DFT results

Calculations on LiLa4AlO8 (space group Cmmm) with r2SCAN yield a volume per atom of 12.9 A^3/atom.

With r2SCAN+U, we obtain for PuRb$_{2}$F$_{5}$ (space group Pnma, #62) a volume per atom of 18.8 A^3/atom.

With r2SCAN, we obtain for RuScLaO$_{6}$ (space group P312, #149) a volume per atom of 13.7 A^3/atom.

Calculations on Zn$_{3}$PdZr$_{12}$ (space group P4/mmm, #123) with r2SCAN yield a volume per atom of 20.4 A^3/atom.

With r2SCAN, we obtain for GaZnPdBa (space group R3m, #160) a volume per atom of 24.6 A^3/atom.

Calculations on AgHfY$_{2}$ (space group P4/mmm, #123) with r2SCAN yield a volume per atom of 25.2 A^3/atom.

Calculations on AuRhY$_{2}$ (space group Amm2, #38) with r2SCAN yield a volume per atom of 22.4 A^3/atom.

With r2SCAN+rVV10, we obtain for TbPm$_{2}$Tl$_{3}$Te$_{6}$ (space group C2/m, #12) a volume per atom of 35.0 A^3/atom.

Calculations on PtCo$_{2}$ (space group I4/mmm, #139) with r2SCAN yield a volume per atom of 12.4 A^3/atom.

With r2SCAN+rVV10, we obtain for Sr$_{2}$GeAs$_{2}$ (space group P2$_{1}$/c, #14) a volume per atom of 27.4 A^3/atom.

With r2SCAN, we obtain for Sr2Ir4Ge3As (space group P-4m2) a volume per atom of 18.8 A^3/atom.

With r2SCAN+rVV10, we obtain for AgSrSb (space group P$\bar{6}$2m, #189) a volume per atom of 26.9 A^3/atom. As measured, AgSrSb (P63/mmc) has a volume of 27.93 Å³/atom (diffraction).